DFT results

Na3TiCl6 (P21/c) by DFT (PBE) => mass density 2.28 g/cm³, energy relative to competing phases 28 meV/atom, atomization energy per atom 3.46 eV atom⁻¹
EuFe2Si2 (I4/mmm) by r2SCAN meta-GGA => elastic shear modulus 60.2 GPa, Young's modulus 150 GPa
triclinic Pr4Mn3GeO12 (#2) by HSE06 hybrid DFT (remark: 4f levels left out) => calculated band gap Eg 1.83 eV
monoclinic CrF2 (#14), element: Cr by PBEsol+U+V => mean Hubbard parameter U from linear-response calculations 6.53 eV, linear-response inter-site V averaged over the ligands 1.41 eV, d-orbital contribution to the valence band maximum from PBEsol+U+V 65 %
triclinic Fe5Ti3O12 (#1) by r2SCAN meta-GGA => net spin moment 0.60 μB per atom
cubic NaBaP (#216) by r2SCAN+rVV10 => net spin moment 0.00 μB per atom
hexagonal K2W3Mo3S6 (#174) by HSE06 hybrid DFT => calculated band gap Eg 0.63 eV
K2GdReH6 (Fm-3m) by r2SCAN meta-GGA => mean atomic volume 13.0 Å³/atom
tetragonal LiTiO2 (#141) by r2SCAN meta-GGA => mass density 4.18 g/cm³, energy relative to competing phases -16 meV/atom, atomization energy per atom 5.86 eV atom⁻¹, DOS(EF) 0.26 per eV per atom [observed: LiTiO2 (Fm-3m): density 3.8 g/cm³ (powder, cubic, disordered Li and Ti)]
cubic PbCl2 (#225) by r2SCAN+rVV10 => calculated band gap Eg 3.75 eV [observed: PbCl2 (Pnma): band gap 4.86 eV (probably a direct gap, at an unstated temperature, from optical spectra, on microcrystals embedded in NaCl)]
hexagonal La3ZrAs5 (#193) by r2SCAN meta-GGA => calculated band gap Eg 0.00 eV
trigonal Ga2ZrI6 (#162) by HSE06 hybrid DFT => calculated minimum direct band gap 1.64 eV
A15 V3Co by r2SCAN meta-GGA => elastic shear modulus 120.1 GPa, Young's modulus 307 GPa
orthorhombic Ta2MnCo3Ir2 (#69) by r2SCAN meta-GGA => E_f -0.31 eV atom⁻¹
tetragonal Cs2MgMn2Te4 (#134) by a study of an altermagnet's splitting in HSE06 (with r2SCAN's k-mesh correction) (remark: from a coarse k-mesh) => average altermagnetic spin splitting (HSE06) 0.056 eV
orthorhombic Ca3LuCu (#63) by r2SCAN meta-GGA => net spin moment 0.00 μB per atom
tetragonal PbBiO2I2 (#123) by r2SCAN+rVV10 => mass density 7.40 g/cm³, energy relative to competing phases 58 meV/atom, atomization energy per atom 3.37 eV atom⁻¹
FeAsO4 (Cmcm) by r2SCAN+U => net spin moment 0.00 μB per atom
tetragonal Rb5Mn6Sb4As2 (#139) by DFT (PBE) => mass density 4.11 g/cm³, energy relative to competing phases 100 meV/atom, atomization energy per atom 2.80 eV atom⁻¹, DOS(EF) 0.34 per eV per atom
tetragonal Y2WO6 (#121) by DFT (PBE) => E_f -2.98 eV atom⁻¹ [observed: Y2WO6 (P2/c): formation enthalpy -2929 kJ/mol]
BiCdSe2I (C2/m) by r2SCAN+rVV10 => net spin moment 0.00 μB per atom
Re2Os2Pt (P63/mmc) by r2SCAN meta-GGA => elastic shear modulus 197 GPa, Young's modulus 504 GPa
monoclinic Y2NiSi2 (#12) by r2SCAN meta-GGA => highest magnetic moment on any atom 0.18 Bohr magnetons, magnetisation μ0M 0.08 T, magnitude of the spin polarisation P at the Fermi energy 35 %, energy gain of the FM state over the most stable alternative spin configuration 3.3 meV per magnetic atom
tetragonal RbSc2Cl2F5 (#139) by r2SCAN+rVV10 => calculated band gap Eg 3.88 eV